Calculated properties

crystal, space group, system, functional, remark, result, experiment
Al₃As₄B, Cm, -, DFT (PBE), -, electron band mass 0.13 m_e, -
CrHfO₂, P321, -, CHGNet 0.3.0 (machine-learned potential), without LO-TO splitting, highest-frequency Γ mode without LO–TO splitting 539 cm⁻¹, -
Al₄GaInN₆, Cm, "-2.25% [100] uniaxial strain, lateral dimensions fixed", r2SCAN meta-GGA, -, computed minimum direct energy gap 3.052 eV, -
ordered Ta₀.₅Nb₀.₅Co₂, F4̄3m, -1.6% axial strain in the [001] direction, PET-OMat-S (machine-learned potential), -, volume per atom 12.6 A^3/atom, -
P₂Ru₂Y, I4/mmm, -, vdW-DF, -, N(E) within ~0.2 eV of EF 0.407 states/eV per atom, -
WMoN2, P-3m1, -1% biaxial strain in the (0001) plane, PET-OMat-S (machine-learned potential), -, volume per atom 10.0 A^3/atom, -
MoSeTaTe₃, -, "two-dimensional (2D) nanosheet, in-plane uniaxial ε = +0.5%, ⊥ shortest lattice translation", DFT (PBEsol), -, "N(E) within ~0.2 eV of EF 0.803 states/eV per atom; energy relative to the unstrained structure 0.169 meV per atom; in-plane uniaxial stress (+ tensile, − compressive) 0.348 N/m", -
BGaInN₃, Cm, -, MACE-MPA-0 (machine-learned potential), without LO-TO splitting, highest-frequency Γ mode without LO–TO splitting 962 cm⁻¹, -
Ti2WMoAl12, I4/mmm, -, PET-MAD-S 1.6 (machine-learned potential), -, lowest zone-centre optic mode frequency (negative when imaginary) 91.03 cm⁻¹, -
ordered Ba₀.₅Sr₀.₅ZrO₃, Amm2, -, DFT (PBEsol), -, lowest zone-centre optic mode frequency (negative when imaginary) -29.95 cm⁻¹, -
SO2, P41212, -, DFT (PBEsol), -, density 1.782 g/cm3; mean NN distance 1.454 angstrom; a-axis length 5.766 angstrom, SO2 (phase not stated): density = 1.928 g/cm³ (82 K)
ordered Hg₀.₂₅Zn₀.₇₅S, P3m1, "+3.38% shear, axes [11̄00] and [112̄0]", PET-OMat-S (machine-learned potential), -, energy relative to the unstrained structure 1.942 meV per atom; tangential stress 0.855 GPa, -
In2GaAlO6, Cm, -1% biaxial strain in the (001) plane, DFT (PBEsol), -, electron band mass 0.22 m_e, -
Al₂CoIr, P4/mmm, -, DFT (PBEsol), -, total magnetic moment per atom 0.06 μ_B/atom, -
ordered NiSn₀.₂₅Si₀.₇₅, R3, -, MACE-MPA-0 (machine-learned potential), without LO-TO splitting, highest-frequency Γ mode without LO–TO splitting 344 cm⁻¹, -
ClIn, Cmcm, -, DFT-LDA, -, lowest zone-centre optic mode frequency (negative when imaginary) 26.57 cm⁻¹, -
LiOsO3, R-3c, +3% biaxial strain in the (10-10) plane, DFT (PBEsol), -, volume per atom 10.1 A^3/atom, -
Co₂FePd, P4mm, -, DFT (PBEsol), -, total magnetic moment per atom 1.63 μ_B/atom, -
zinc blende CHf, F4̄3m, +1.2% axial strain in the [111] direction, DFT (PBEsol), -, a-axis length 5.001 angstrom; density 10.12 g/cm3; mean NN distance 2.163 angstrom; d_min(Hf–first shell) 2.163 angstrom; maximum distance from Hf to its first-shell neighbors 2.172 angstrom; mean lateral strain ε_lat -0.417 %, "unstrained CHf (NaCl type, Fm-3m): density = 12.67 g/cm³ (X-ray density)"
cubic O₃PbTi, Pm3̄m, pressurized to 16 GPa, PET-MAD-S 1.6 (machine-learned potential), -, volume per atom 11.3 A^3/atom, "O3PbTi (P4mm) at ambient pressure: volume = 12.66 Å³/atom (90 K, diffraction)"
ScSiV, Pnma, -, DFT (PBE), -, volume per atom 16.6 A^3/atom, -
AlGaInP₃, Imm2, -1% (001) biaxial strain, MACE-MPA-0 (machine-learned potential), -, volume per atom 22.5 A^3/atom, -
H-LaBO3, P21/m, -1% uniaxial strain along [001], mBJ, -, hole eff. mass (directional harmonic avg.) 1.691 m_e, -
FeSSeZn, Cm, +1.6% (001) biaxial strain, DFT (PBE), doubtful, N(E) within ~0.4 eV of EF 0.689 states/eV per atom, -